Calculated properties

Q: What does rSCAN give for WMoO2S2 (space group P-6m2)?
A: The density of states N(E) averaged over approximately E_F ± 0.2 eV is 0.113 states/eV per atom.

Q: What does DFT-PBEsol give for CoNi3SiGe3 (space group Pm)?
A: The density of states N(E) averaged over approximately E_F ± 0.2 eV is 0.302 states/eV per atom.

Q: What does DFT-PBE give for TiNb2CN2 (space group I4mm)?
A: The density of states N(E) averaged over approximately E_F ± 0.2 eV is 0.413 states/eV per atom.

Task: estimate the revTPSS result for Si2CGe (space group Cm).
Answer: density of states N(E) averaged over approximately E_F ± 0.2 eV 0.117 states/eV per atom

Q: What does rSCAN give for Hf5CN4 (space group R-3m)?
A: The density of states N(E) averaged over approximately E_F ± 0.2 eV is 0.262 states/eV per atom.

Task: estimate the DFT (LDA) result for the Co-Ag-Cu compound CoAgCu (space group Imm2) (at 3 GPa) (remark: doubtful: the average over energy may be far from the value at the Fermi level itself, and can even change the other way).
Answer: density of states N(E) averaged over approximately E_F ± 0.2 eV 1.370 states/eV per atom

Task: estimate the DFT-PBEsol result for Ir3Pd (space group Pm-3m) (on the lattice of Ni3Pd).
Answer: density of states N(E) averaged over approximately E_F ± 0.2 eV 1.108 states/eV per atom, shear modulus (VRH average) 332.4 GPa, E_Hill 881.8 GPa, elastic stiffness constant C11 1149 GPa, elastic stiffness constant C12 694.8 GPa and elastic stiffness constant C44 429.0 GPa

Q: What does PW91 give for BiFeO3 (space group R3c) (remark: not the ground state)?
A: The density of states N(E) averaged over approximately E_F ± 0.2 eV is 0.646 states/eV per atom, the spin polarization around the Fermi energy is -60.35 % and the largest local spin magnetic moment μ_spin is 2.583 μB.
When it is measured, the ordered moment is 3.9 μB (for Fe, give or take 0.2, including the spin that spreads onto neighbouring oxygen, at 5 K, by inelastic neutron scattering, on a single crystal).

Task: estimate the DFT-PBEsol result for Ga2AlPSb2 (space group P3m1) (+2.25% biaxial strain in the (0001) plane, other dimensions held).
Answer: density of states N(E) averaged over approximately E_F ± 0.2 eV 0.059 states/eV per atom, E_strained − E_unstrained 10.37 meV atom⁻¹ and direction-averaged in-plane stress σ_ip (positive for tension) 2.812 GPa

Q: What does DFT-PBEsol give for A15 V3Pb?
A: The density of states N(E) averaged over approximately E_F ± 0.2 eV is 1.498 states/eV per atom.

Task: estimate the DFT-PBEsol result for a sheet of TaMoSeTe3.
Answer: density of states N(E) averaged over approximately E_F ± 0.2 eV 0.817 states/eV per atom

Task: estimate the DFT-PBE result for the Mn-Rh-Cd compound MnRhCd2 (space group Fm-3m) (at 3 GPa).
Answer: density of states N(E) averaged over approximately E_F ± 0.2 eV 0.623 states/eV per atom, mean Fermi velocity ⟨v_F⟩ 4.574 10⁵ m/s, spin polarization around the Fermi energy -28.81 % and largest local spin magnetic moment μ_spin 3.678 μB

Q: What does optB86b-vdW give for the potassium aluminum niobium oxide KAlNb2O6 (space group P4/mmm)?
A: The density of states N(E) averaged over approximately E_F ± 0.2 eV is 0.208 states/eV per atom.

Task: estimate the DFT-PBE result for CrFeCN (space group P3m1) (-2.4% biaxial strain in the (0001) plane).
Answer: density of states N(E) averaged over approximately E_F ± 0.2 eV 0.605 states/eV per atom, mean Fermi velocity ⟨v_F⟩ 2.573 10⁵ m/s, spin polarization around the Fermi energy -22.68 %, largest local spin magnetic moment μ_spin 1.015 μB, E_strained − E_unstrained 8.468 meV atom⁻¹ and direction-averaged in-plane stress σ_ip (positive for tension) -5.165 GPa

Q: What does DFT-r2SCAN give for the Ca-Cd compound CaCd (space group Pm-3m) (on the lattice of SrCd)?
A: The density of states N(E) averaged over approximately E_F ± 0.2 eV is 0.703 states/eV per atom and the mean Fermi velocity ⟨v_F⟩ is 7.364 10⁵ m/s.

Task: estimate the DFT-PBE result for the W-Re compound WRe2 (space group Fmmm).
Answer: density of states N(E) averaged over approximately E_F ± 0.2 eV 0.889 states/eV per atom and mean Fermi velocity ⟨v_F⟩ 6.814 10⁵ m/s